First-principles data

Crystal, Symmetry, System, Theory, Remark, Result, measured
hexagonal diamond (C), -, -1.5% biaxial strain parallel to (10-10), non-SCC DFTB (tight binding), -, volume per atom 5.5 Å³/atom, unstrained C (P63/mmc): volume 5.56 Å³/atom (diffraction)
AlB2-type MgB₂, No. 191, pressure: 6 GPa, PET-OMAD-S (machine-learned potential), -, volume per atom 9.1 Å³/atom, MgB2 (P6/mmm) at ambient pressure: volume 9.68 Å³/atom (diffraction)
Al1 B2 In1 N4, No. 156, -, PBE0@PBE, -, calculated E_g (direct) 2.784 eV, -
Mg2In2O5, P63/mmc, -, GGA-PBE, -, G_H 43.80 GPa; isotropic Young's modulus in the Voigt–Reuss–Hill (VRH) scheme 117.8 GPa; elastic constant C11 198.8 GPa; elastic constant C12 131.9 GPa; elastic constant C13 73.84 GPa, -
Al2 Ba1 O6 Ti1, No. 155, -, rigid-ion Morse (force field), -, volume per atom 11.2 Å³/atom, -
Cr1 Pt1 S4, No. 10, +3% biaxial strain parallel to (100), HSE, -, calculated bandgap 0.00 eV, -
Ge-I, -, -, MACE-MPA-0 (machine-learned potential), -, G_H 42.40 GPa; isotropic Young's modulus in the Voigt–Reuss–Hill (VRH) scheme 106.7 GPa; elastic constant C11 112.2 GPa; elastic constant C12 54.01 GPa; elastic constant C44 54.56 GPa; ν_H 0.258, "shear modulus 54.5 GPa (isotropic aggregate from single-crystal data), Young's modulus 138 GPa, C11 129.2 GPa (single crystal, 273 K, high purity), C12 48.3 GPa (diamond, 300 K), C44 66.8 GPa (single crystal, 298 K), Poisson's ratio 0.207 (isotropic average of measured elastic constants)"
Au1 Sc1 Se2, No. 156, -1.2% biaxial strain parallel to (11-20), PET-OMAD-S (machine-learned potential), without LO-TO splitting, highest optical phonon frequency at Γ 282 cm⁻¹, -
C1 Si5, No. 44, pressure: 2 GPa, DFT-LDA, -, volume per atom 15.6 Å³/atom, -
alpha-SnO, -, +3% biaxial strain parallel to (001), PBE+D3(BJ), without LO-TO splitting, highest optical phonon frequency at Γ 399 cm⁻¹, -
CuFeS2O8, C2/m, -, GGA-PBE, -, density of states within about 0.4 eV of the Fermi energy 0.469 states/eV per atom; spin polarization ratio near the Fermi energy -41.82 %; max. atomic spin moment m_s 3.854 Bohr magnetons, -
La1 Pd1 Ru1 Sn2, No. 119, -1.6% uniaxial strain parallel to [001], GGA-PBE, -, "density of states within about 0.2 eV of the Fermi energy 0.810 states/eV per atom; strain energy 1.166 meV atom⁻¹; uniaxial stress (+ tensile, − compressive) -0.809 GPa", -
HfTaNbN3, Imm2, -, GGA-PBE, -, density of states within about 0.2 eV of the Fermi energy 0.302 states/eV per atom, -
C1 Ge1 Si2, No. 187, pressure: 2 GPa, rev-vdW-DF2, -, volume per atom 18.8 Å³/atom, -
ordered Cd₀.₅Zn₀.₅Cl₂, -, isolated sheet, PW91, -, conduction band minimum below the vacuum level 3.90 eV, -
ordered W₀.₂₅Mo₀.₇₅N, No. 12, -, PET-MAD-S 1.6 (machine-learned potential), -, E_form -0.47 eV atom⁻¹, -